Calculations on the RuNbGe (11-20) surface (P-6m2) (slab thickness = 8.5 Å) with r2SCAN+D3(BJ)+SOC yield a work function φ of 4.39 eV. With HSE06, we obtain for the Ru2Cr (100) surface (C2/m) (slab thickness = 13.9 Å) an electronic density of states near the Fermi level (within about 0.2 eV) of 0.735 states/eV per atom. Calculations on the Ga2CaSr (010) surface (Amm2) (slab thickness = 8.5 Å) with HSE12 yield a work function φ of 2.74 eV. Calculations on the Ni2Pd (10-11) surface (P-3m1) (slab thickness = 8.8 Å) with PBEsol yield an electronic density of states near the Fermi level (within about 0.2 eV) of 1.664 states/eV per atom, a spin polarisation of the electronic states near the Fermi level of -63.98 % and a largest atomic spin magnetic moment of 0.816 μB. Calculations on a substitutional Y impurity at the Sc site (6-fold site) in Sc8C3NS3 (R-3m) (1 of 16 replaced) with HSE06 yield a substitutional energy of 0.64 eV. With rev-vdW-DF2, we obtain for a substitutional P impurity at the S site (next to 3 Re) in SnRe3S4Te4 (R3m) (1 of 16 replaced) an electronic density of states near the Fermi level (within about 0.4 eV) of 0.428 states/eV per atom. Calculations on the (100) surface of TaNb7 (I4/mmm) (4.6 Å film) with HSE06 (remark: doubtful: it includes the strain energy of another functional's geometry) yield a surface energy σ of 2.34 J/m2. Calculations on the Ga2Ir2ScMg (11-20) surface (P-3m1) (slab thickness = 8.7 Å) with r2SCAN yield a work function φ of 4.40 eV. Calculations on the AuRuTi2 (110) surface (P4/mmm) (slab thickness = 8.6 Å) with PBEsol yield a surface energy σ of 1.91 J/m2. With r2SCAN+D4, we obtain for a neutral Ga-on-Te antisite (site 1 of 4) in Ga3InTe2Se2 (P3m1) (48-atom supercell, referenced to the pure elements) a formation energy E_f of 2.42 eV. Calculations on the MoSc5N6 (010) surface (C2/m) (slab thickness = 9.3 Å) with r2SCAN yield a surface energy σ of 2.69 J/m2. Calculations on Rb2PdBr4Cl2 (I4/mmm) with HSE06 yield an E_form of -1.18 eV per atom. Calculations on the Al5Co4Si (010) surface (C2/m) (slab thickness = 7.9 Å) with PBEsol yield a surface energy σ of 2.02 J/m2. With r2SCAN, we obtain for a neutral missing C atom in SnSi3C2Ge2 (Fmm2) (32-atom supercell) (remark: doubtful: the cells may differ in a second way, such as a distortion that only some of them made, so their differences needn't come from the stated change) an electronic density of states near the Fermi level (within about 0.4 eV) of 0.201 states/eV per atom. Calculations on a neutral Si-on-Sn antisite (next to 1 C) in Sn2Si4C3Ge3 (Pm) (24-atom cell, from the pure elements) with PET-MAD-S 1.6 (machine-learned potential) yield a formation energy E_f of -0.81 eV. With OFR2, we obtain for a substitutional Se impurity at the O site in zircon scandium orthovanadate (1 of 24 replaced) a calculated largest spacing between adjacent energy levels near the Fermi level of 1.890 eV and a calculated HOMO-LUMO gap of 1.890 eV. Measurements on undoped ScVO4 (I41/amd) find an optical gap of 3.49 eV (77 K, lowest band of the luminescence excitation spectrum). With MACE-MPA-0 (machine-learned potential), we obtain for Pt6Ti3Hf (Amm2) a largest normal-mode wavenumber at the simulation cell's Brillouin-zone center of 227.6 cm^-1 and a ΔE_mix vs. I4/mmm Hf2Pt3 and I4/mmm Ti2Pt3 of 5.770 meV per atom. With HISS, we obtain for the Ga5HfMg2 (100) surface (I4/mmm) (slab thickness = 4.0 Å) a work function φ of 4.03 eV. With r2SCAN+D3(BJ), we obtain for a neutral Rh vacancy in Zr4RhGa (I422) (24-atom cell, from the pure elements) a formation energy E_f of 2.72 eV. Calculations on Ni5CuV2 (Cmmm) with SevenNet-l3i5 (machine-learned potential) yield a B0 of 203 GPa. Calculations on a substitutional Cd impurity at the In site in Ga3InN2Sb2 (C2) (1 of 4 replaced) with PBEsol yield an electronic density of states near the Fermi level (within about 0.4 eV) of 0.210 states/eV per atom. With BLYP, we obtain for the (100) surface of SrPtAuSn2 (P4/nmm) (9.4 Å film) (remark: doubtful: it includes the strain energy of another functional's geometry) a surface energy σ of 0.43 J/m2. With SevenNet-l3i5 (machine-learned potential), we obtain for a substitutional Zn impurity at the Li site (next to 1 As, 3 Li and 2 Sb) in Li4Cs2AsSb (Pmm2) (1 of 16 replaced) a substitutional energy of 0.48 eV. With LDA, we obtain for a substitutional Sb impurity at the As site (site 5 of 6) in Ga5BAs6 (P1) (1 of 24 replaced) a calculated largest spacing between adjacent energy levels near the Fermi level of 0.344 eV and a calculated HOMO-LUMO gap of 0.344 eV.